Calculated properties

[r2SCAN] ScCu5Ga7 (space group Cm): lattice parameter along the a axis = 9.820 Å, b = 8.677 Å, lattice parameter c = 5.123 Å
[r2SCAN] MgRuAs (space group Pnma): lattice parameter along the a axis = 6.637 Å, b = 4.059 Å, lattice parameter c = 7.174 Å
[r2SCAN] InGaZnO4 (space group Cmcm), Sn substituting for In, 1 in 4: lattice parameter along the a axis = 5.810 Å, b = 8.972 Å, lattice parameter c = 6.444 Å, average nearest-neighbor distance at the 6-coordinate dopant site = 2.126 Å, relative change in volume per atom = 0.739 %
[r2SCAN] rhombohedral LaGaO3: lattice parameter along the a axis = 5.531 Å, lattice parameter c = 13.35 Å [measured: a = 5.543, c = 13.433 Å (diffraction)]
[r2SCAN] Pd2In3 (space group P-3m1), Pt substituting for Pd, 1 in 12: lattice parameter along the a axis = 4.549 Å, lattice parameter c = 5.573 Å, average nearest-neighbor distance at the 11-coordinate dopant site = 2.900 Å, relative change in volume per atom = 0.036 %
[r2SCAN] Cr2Ti3CN4 (space group R3m), V substituting for Ti (site 3 of 3), 1 in 12 (remark: doubtful): lattice parameter along the a axis = 2.995 Å, lattice parameter c = 36.04 Å, average nearest-neighbor distance at the 6-coordinate dopant site = 2.131 Å, relative change in volume per atom = -0.375 %
[r2SCAN] Rb2MnBr4 (space group I4/mmm), Cs on the Rb site (Cs_Rb), sublattice concentration 1/8: lattice parameter along the a axis = 5.342 Å, lattice parameter c = 17.09 Å, average nearest-neighbor distance at the 9-coordinate dopant site = 3.711 Å, relative change in volume per atom = 1.011 %
[r2SCAN+D3(BJ)] In2Ga2SSe3 (space group Pm): lattice parameter along the a axis = 6.662 Å, b = 3.820 Å, lattice parameter c = 8.508 Å, mass density = 5.064 g/cm³, average nearest-neighbour interatomic distance = 2.460 Å, conventional unit-cell parameter β = 104.9 deg